DFT results

With DFT (r2SCAN), we obtain for orthorhombic Pt2NpGe2 (Fmmm) a calculated band gap of 0.00 eV.
With hybrid DFT (HSE06), we obtain for orthorhombic PdSeS (Pca2_1) a calculated band gap of 0.45 eV. Experiment gives PdSeS (alloy, Pbca) a band gap of 0.65 eV.
With hybrid DFT (HSE06), we obtain for triclinic potassium hydrogen selenite (KHSeO3) (P-1) a calculated band gap of 5.03 eV.
Calculations on Ta2Os4IrPt (I4/mmm) with DFT-PBE yield a calculated band gap of 0.00 eV.
With HSEsol, we obtain for tetragonal sodium zinc antimonide (NaZnSb) (P4/nmm) a calculated band gap of 0.00 eV.
Calculations on cubic ScNaRb2Cl6 (Fm-3m) with hybrid DFT (HSE06) yield a calculated band gap of 5.54 eV.
With hybrid DFT (HSE06), we obtain for La3MnAs3O (R3m) a calculated band gap of 0.60 eV.
With hybrid DFT (HSE06), we obtain for rhombohedral PbAu3Rb3Te (R3m) a calculated band gap of 1.07 eV.
With DFT (r2SCAN), we obtain for rhombohedral Pt3Ba2Li14 (R32) a calculated band gap of 0.00 eV.
Calculations on cubic GaCuScLi (F-43m) (start: HSE06) with GW (G0W0@HSE06) yield a calculated band gap of 0.16 eV.
With DFT (r2SCAN), we obtain for Ba4Cu2Sc2O9 (Fmmm) a calculated band gap of 0.78 eV.
Calculations on tetragonal silver tetraiodomercurate with HSE06+D3 yield a calculated band gap of 2.24 eV. When Ag2HgI4 (I-4) is measured, the band gap is 2.45 eV (nanostructure, diffuse reflectance).
With DD-RSH-CAM with spin-orbit coupling, we obtain for tetragonal Ba3Si4H2 (P4_2/mnm) a calculated band gap of 1.24 eV.
Calculations on tetragonal NH4B5O8·4H2O (I-4) with hybrid DFT (HSE06) yield a calculated band gap of 7.16 eV.
With hybrid DFT (HSE06), we obtain for BiCdO3 (P21/c) a calculated band gap of 1.88 eV.
Calculations on Lu2BeO4 (P21/m) with DFT (r2SCAN) yield a calculated band gap of 4.40 eV.
With hybrid DFT (HSE06), we obtain for Re2TeSe3 (P-1) a calculated band gap of 1.47 eV.
With r2SCAN+U, we obtain for monoclinic Cr2Pb3O8 (C2/c) a calculated band gap of 0.28 eV.
With DD-r2SCANH with spin-orbit coupling, we obtain for rhombohedral Pt3Cs2Se4 (R-3m) a calculated band gap of 2.74 eV.
Calculations on trigonal CuLuSe2 (P3m1) with DD-r2SCANH with spin-orbit coupling yield a calculated band gap of 2.00 eV.
Calculations on AlWO4 (P-1) with hybrid DFT (HSE06) yield a calculated band gap of 1.78 eV.
Calculations on YScGe3 (C2221) with DFT (r2SCAN) yield a calculated band gap of 0.00 eV.
Calculations on orthorhombic BaNaCl3 (Cmcm) with hybrid DFT (HSE06) yield a calculated band gap of 6.23 eV.
With DFT-PBE, we obtain for cubic AlBeLi2 (F-43m) a calculated band gap of 0.00 eV.
Calculations on orthorhombic MgCaGe (Pnma) with hybrid DFT (HSE06) yield a calculated band gap of 0.30 eV.
With DD-RSH-CAM, we obtain for LiBeH3 (P-1) a calculated band gap of 7.60 eV.
With r2SCAN+D4, we obtain for monoclinic Cu3Si2Te2O13 (P2/m) a calculated band gap of 1.70 eV.
Calculations on trigonal PdNa2C2 (P-3m1) with HSEsol yield a calculated band gap of 1.48 eV. Experimentally, it has a smallest direct gap of 2.09 eV (powder, diffuse reflectance).
With hybrid DFT (HSE06), we obtain for rhombohedral rubidium tin trichloride (RbSnCl3) (R3m) a calculated band gap of 5.12 eV.
Calculations on triclinic Mn4CuGe3O12 (P1) with DFT (r2SCAN) yield a calculated band gap of 0.00 eV.
Calculations on Cs2AgH (R-3m) with r2SCAN+rVV10 yield a calculated band gap of 1.30 eV.
Calculations on monoclinic PaO2F (P2_1/c) with r2SCAN+rVV10 yield a calculated band gap of 3.42 eV.